Calculated properties

We ran vdW-DF3-opt2 on Zr8As3P (I4mm) (remark: doubtful: it includes the strain energy of another functional's geometry) and found that its ΔH_mix relative to Zr₂As (P4/nmm) and Zr₂P (P4/nmm) is 3.176 meV atom⁻¹. When Al₂GaScN₄ (P3m1, no. 156) (external pressure of 6 GPa) is calculated with DFT-PBEsol, the computed lowest direct bandgap is 3.093 eV. When Nb₄Se₃S (P6̄m2, no. 187) (external pressure of 5 GPa) is calculated with PET-OMat-S (machine-learned potential), the lowest zone-center optical phonon frequency (negative if imaginary) is 93.00 cm^-1. We ran TASK on Mn₂Ni₃Co (P3m1, no. 156) and found that its total magnetic moment per atom is 1.89 μB/atom. When AlGaInN₃ (P3m1, no. 156) (external pressure of 5 GPa) is calculated with DFT-PBEsol, the lowest zone-center optical phonon frequency (negative if imaginary) is 89.27 cm^-1, the lattice thermal conductivity (κxx + κyy + κzz)/3 at 300 K is 71.57 W/(m·K), the κL (⊥ c, 300 K) is 86.03 W/(m·K), the lattice thermal conductivity κL along c at 300 K is 42.63 W/(m·K) and the average κL at 300 K (isotopically pure) is 73.71 W/(m·K). We ran r2SCAN+D3(BJ)-ATM on Sc₃LaO₆ (R3, no. 146) and found that its atomic volume is 12.6 Å³ per atom. We ran DFT-HSE06 on HfScCu (P4/mmm) (remark: without LO-TO splitting) and found that its highest phonon wavenumber at q = 0 (without LO–TO splitting) is 187 cm^-1. We ran DFT-r2SCAN on ZnCu₆Mo (P4/mmm, no. 123) and found that its lowest zone-center optical phonon frequency (negative if imaginary) is 125.6 cm^-1. We ran DFT-r2SCAN on YSc2S3 (P-3m1) and found that its (ρλ)_c is 9.541 10⁻¹⁶ Ω m². When Al₃CuLu₂ (Cm, no. 8) is calculated with DFT-PBEsol, the aggregate compressional wave velocity VP is 4.670 km/s, the transverse wave speed cT in a polycrystalline solid is 2.705 km/s and the θD^el is 336.8 K. When BN (P63/mmc) is measured, the exciton binding energy is 130 meV (hexagonal) and the refractive index is 1.952 (3-coordinated, at 589 nm, mean over crystal directions). We ran HSE06+BSE on h-boron nitride and found that its Eb^exc of the direct-exciton ground state is 0.850 eV, its lowest bright exciton energy is 5.225 eV and its BSE refractive index at 589 nm is 2.183. We ran DFT-PBEsol on Zn₃Cd₄S₅Te₂ (R3m, no. 160) (external pressure of 1.5 GPa) and found that its atomic volume is 24.0 Å³ per atom. When LiSb3O4Cl2 (Amm2) (+3% biaxial strain in the (100) plane) is calculated with DFT-PBEsol, the elastic strain energy is 11.25 meV atom⁻¹ and the mean in-plane normal stress in the tension-positive convention is 3.394 GPa. When Zn₂PtSr (R3̄m, no. 166) is calculated with DFT-PBEsol, the atomic volume is 21.4 Å³ per atom. We ran HSE06+BSE on Al₂GaBN₄ (I4̄, no. 82) (-1% equibiaxial strain in (001)) and found that its BSE refractive index at 589 nm is 2.285. As measured, unstrained PdTe (NiAs-type hexagonal, P63/mmc) has a resistivity of 61.7 μΩ cm (single crystal, 300 K, four-probe resistivity). When kotulskite (palladium monotelluride) (-1.2% equibiaxial strain in (101̄0)) is calculated with DFT-PBEsol, the room-temperature resistivity is 22.9 uOhm cm. We ran DFT-HSE06 on antifluorite lithium oxide (+4.5% axial strain along [001] at fixed cross-section) and found that its lowest zone-center optical phonon frequency (negative if imaginary) is 413.2 cm^-1. When Cs₃PS₃ (R3m, no. 160) (+0.75% uniaxial strain parallel to [11̄00]) is calculated with DD-RSH-CAM, the computed lowest direct bandgap is 4.449 eV. When Ba₅Se₄Te (Immm, no. 71) is calculated with SCAN+rVV10, the computed lowest direct bandgap is 2.115 eV. When Ti2NbBi (P4/mmm) is calculated with DFT-HSE06, the DOS within ~0.2 eV of EF is 0.607 states/eV per atom, the Fermi velocity averaged over the Fermi surface is 4.098 10⁵ m/s, the isotropic shear modulus μ (Hill approximation) is 68.44 GPa, the isotropic Young's modulus in the Voigt–Reuss–Hill (VRH) scheme is 175.3 GPa, the elastic stiffness c11 is 219.8 GPa and the elastic stiffness c12 is 94.96 GPa. We ran optB88-vdW on Sc3ZrTi2Co6 (Cmmm) and found that its total magnetic moment per atom is 0.26 μB/atom. When Zr6CoSe2 (P-62m) is calculated with AM05, the DOS within ~0.2 eV of EF is 0.635 states/eV per atom. When ZnMgGeO₄ (Cmc2₁, no. 36) is calculated with rigid-ion Morse (force field), the atomic volume is 9.6 Å³ per atom. When Al₄PAs₃ (Amm2, no. 38) is calculated with PET-OMat-S (machine-learned potential), the incompressibility is 71 GPa. When Al₂Ru₂LaB (P4/mmm, no. 123) is calculated with DFT-r2SCAN, the e-ph resistivity at 300 K (I ∥ ab) is 34.26 uOhm cm, the ρph(300 K) along c is 20.78 uOhm cm, the electron-phonon coupling constant λ is 0.230 and the electron mean free path λ (300 K) is 9.080 nm. We ran SG4 on InRuSc₂ (P4/mmm, no. 123) and found that its heat of formation is -0.58 eV/atom. When Zr₄HfSe₁₀ (P3̄m1, no. 164) (+3% axial strain along [112̄0] at fixed cross-section) is calculated with DFT-HSE06, the computed band gap is 1.05 eV. When TiZnAg₂S₂Te₂ (Fmm2, no. 42) is calculated with PET-OMAD-S (machine-learned potential), the lowest zone-center optical phonon frequency (negative if imaginary) is 27.00 cm^-1. As measured, CaO (Fm-3m) has a Young's modulus of 200 GPa (ceramic). As measured, CaO (lime, Fm-3m) has a shear modulus of 80.59 GPa (298 K). As measured, CaO (rock salt, Fm-3m) has a Poisson's ratio of 0.223 (273 K, Hill average of single-crystal constants, ultrasonic pulse). We ran PET-OMAD-S (machine-learned potential) on calcium oxide (P6₃/mmc, no. 194) and found that its isotropic shear modulus μ (Hill approximation) is 35.74 GPa, its isotropic Young's modulus in the Voigt–Reuss–Hill (VRH) scheme is 94.94 GPa, its energy relative to the rock-salt phase is 86.62 meV atom⁻¹ and its Poisson's ratio from the Hill-averaged bulk and shear moduli is 0.328. We ran DFT-r2SCAN on GaPd₂Zr (Fm3̄m, no. 225) and found that its atomic volume is 16.5 Å³ per atom. When Mo₄WTa (Cmmm, no. 65) (-1% equibiaxial strain in (010)) is calculated with DFT-PBEsol, the DOS within ~0.2 eV of EF is 0.482 states/eV per atom, the elastic strain energy is 5.400 meV atom⁻¹ and the mean in-plane normal stress in the tension-positive convention is -5.647 GPa. We ran SCAN on TiHf₂Te₃H₆ (Cm, no. 8) (remark: doubtful: it includes the strain energy of another functional's geometry) and found that its heat of formation is -0.51 eV/atom.